According to GW (G₀W₀@PBE), rhombohedral LaAlO3 in R-3c has a theoretical electronic band gap of 5.83 eV. Experimentally, it has a band gap of 5.5 eV (rhombohedral perovskite, single crystal, 300 K, VUV optical absorption).
According to revPBE+D3(BJ), a neutral F vacancy in ordered Rb₁.₅K₀.₅HF in No. 139 (cell size N_atoms = 32) has a theoretical maximum bandgap in the neighbourhood of the Fermi energy of 2.278 eV and a theoretical HOMO-LUMO energy gap ΔEHL of 0.480 eV.
At the rVV10 level, a 2D sheet of ordered W₀.₅Mo₀.₅O₃ in No. 6 (thickness of 2 layers) (remark: doubtful) shows an IP of 7.77 eV.
According to r2SCAN, a neutral Pt-on-Se antisite (site 3 of 3) in SnPtSSe3 in P3m1 (24-atom cell, from the pure elements) (remark: doubtful: it includes the strain energy of another functional's geometry) has a formation enthalpy of 0.78 eV.
According to r2SCAN, the (111) surface of Ru in Fm-3m (8.7 Å film) has a workfunction of 4.91 eV. Experiment gives Ru (hexagonal close packed, P63/mmc) a work function of 4.71 eV.
According to PBE, a (010) surface slab of calcium fluoride (approx. thickness 8 Å, Br instead of the outermost F) has an electron affinity of 3.54 eV.
According to PBEsol, ordered Sc₀.₈Al₀.₂N in No. 71 has a volume per atom of 10.7 Å3/atom.
At the RPBE level, the (100) surface of Pt2GeSi in Pmma (5.0 Å film) shows a theoretical electronic band gap of 0.00 eV.
At the PBEsol level, a neutral Te-on-In antisite defect in ordered In₀.₅Ga₀.₅Te in No. 166 (cell size N_atoms = 28) shows a D(E) averaged from about 0.4 eV below to about 0.4 eV above EF of 0.420 states/eV per atom.
According to PET-OMat-S (machine-learned potential), MoSi₂C₃ in No. 44 has a Voigt–Reuss–Hill shear modulus of 75.96 GPa, an E_Hill of 202.1 GPa, a Poisson's ratio (Hill) of 0.330, an aggregate compressional wave velocity VP of 8.071 km/s, an aggregate shear-wave velocity VS of 4.064 km/s and an elastic-constant Debye temperature TD of 604.2 K.
At the PBEsol level, substitutional Ga on the Si site (next to 4 C) in Si₄C₃Ge in No. 6 (on 1 of 16 sublattice sites) shows an a-axis length of 5.461 angstrom, a b-axis length of 3.181 angstrom, a unit cell dimension c of 5.783 angstrom, an average distance from the dopant site to its 4 nearest neighbors of 2.108 angstrom and a relative change in mean atomic volume of 0.888 %.
According to PBE, Sn₂CSi₅ in No. 35 has a theoretical HOMO-LUMO energy gap ΔEHL of 0.000 eV.
According to LDA, P substituting for Si in diamond cubic Si in Fd-3m (1 in 32) (remark: doubtful: it includes the strain energy of another functional's geometry) has a substitution energy E_sub of 0.12 eV.
At the PBEsol level, the (10-11) surface of Li2ZrN2 in P-3m1 (7.5 Å film) shows an electron affinity of 2.42 eV.
At the PBE level, a (110) surface slab of nickel monoaluminide (approx. thickness 8 Å, Fe instead of the outermost Al) shows a theoretical electronic band gap of 0.00 eV.
According to r2SCAN, VRh₂Sn intermetallic in No. 139 has a D(E) averaged from about 0.2 eV below to about 0.2 eV above EF of 0.757 states/eV per atom, a ⟨vF⟩ of 2.869 10⁵ m/s, a spin polarization P close to the Fermi level of 57.44 % and a largest local magnetic moment (spin contribution) of 1.537 μB.
According to PBE, a neutral P vacancy in TaLi₂PO₆ in No. 146 (cell size N_atoms = 40) (remark: doubtful) has a total spin moment per cell of 0.000 μB and a largest local magnetic moment (spin contribution) of 0.000 μB.
At the PBEsol level, substitutional P on the O site in rutile titanium dioxide in No. 136 (on 1 of 16 sublattice sites) shows a substitution energy E_sub of 6.99 eV.
According to optB88-vdW, VWO₅ (vanadium tungsten oxide) in No. 6 has a D(E) averaged from about 0.4 eV below to about 0.4 eV above EF of 0.300 states/eV per atom, a spin polarization P close to the Fermi level of 56.20 % and a largest local magnetic moment (spin contribution) of 0.718 μB.
According to MACE-MPA-0 (machine-learned potential), ordered Cs₁.₅Rb₀.₅O in No. 224 has an E_f of -0.98 eV/atom.
At the LDA level, C49 hafnium disilicide in No. 63 shows a D(E) averaged from about 0.4 eV below to about 0.4 eV above EF of 0.244 states/eV per atom.
At the LDA level, a 2D sheet of 1T-hafnium disulfide in No. 164 (thickness of 3 layers) shows a theoretical minimum direct energy gap of 1.763 eV.
According to PBE0@PBE, the (001) facet of La₂CdSnO₆ (lanthanum cadmium tin oxide) in No. 14 (6.0 Å slab) has a theoretical electronic band gap of 4.24 eV.
At the SevenNet-0 (machine-learned potential) level, a (001)-oriented η-Sn₄Au surface in No. 68 (6.7 Å slab) shows a surface energy γ of 0.22 J m-2.
According to PW91, the (010) facet of CoPtSi₂ (cobalt platinum silicide) in No. 26 (5.9 Å slab) (remark: doubtful: it includes the strain energy of another functional's geometry) has a surface energy γ of 1.98 J m-2.
At the BLYP level, HfReSi (hafnium rhenium silicide) in No. 189 shows a D(E) averaged from about 0.4 eV below to about 0.4 eV above EF of 0.294 states/eV per atom.
At the PBEsol level, Cs4Pb4Br11Cl in Pm shows a volume per atom of 36.4 Å3/atom.
At the r2SCAN level, ordered AlSb₀.₅P₀.₁As₀.₄ in No. 1 (remark: doubtful: it includes the strain energy of another functional's geometry) shows an E_f of -0.42 eV/atom.
According to PET-OMat-S (machine-learned potential), ordered In₀.₅Ga₀.₅Sb in No. 156 has a Voigt–Reuss–Hill shear modulus of 20.90 GPa, an E_Hill of 53.17 GPa, a single-crystal elastic constant C11 of 68.31 GPa, a single-crystal elastic constant C12 of 27.70 GPa, a single-crystal elastic constant C13 of 19.06 GPa and a single-crystal elastic constant C33 of 81.36 GPa.
According to PBEsol, the (100) surface of TiW in Cmmm (6.3 Å film) has a workfunction of 3.90 eV.
At the GFN1-xTB (tight binding) level, ordered Sn₀.₁Ge₀.₁Si₀.₈C in No. 1 shows a reciprocal of the direction-averaged inverse hole effective mass of 0.751 m_e, a Voigt–Reuss–Hill shear modulus of 126.0 GPa, an E_Hill of 311.1 GPa, a highest zone-center phonon frequency of the computed cell of 782.4 cm^-1 and an E_mix (ref. SnSi₄C₅ and GeSi₄C₅, both Cm) of -5.613 meV atom⁻¹.
According to r2SCAN, substitutional Sb on the Ge site (site 4 of 5) in PbGe₇ (lead germanide) in No. 25 (on 1 of 28 sublattice sites) has an a-axis length of 4.132 angstrom, a b-axis length of 8.363 angstrom, a unit cell dimension c of 5.893 angstrom, an average distance from the dopant site to its 4 nearest neighbors of 2.774 angstrom and a relative change in mean atomic volume of 2.304 %.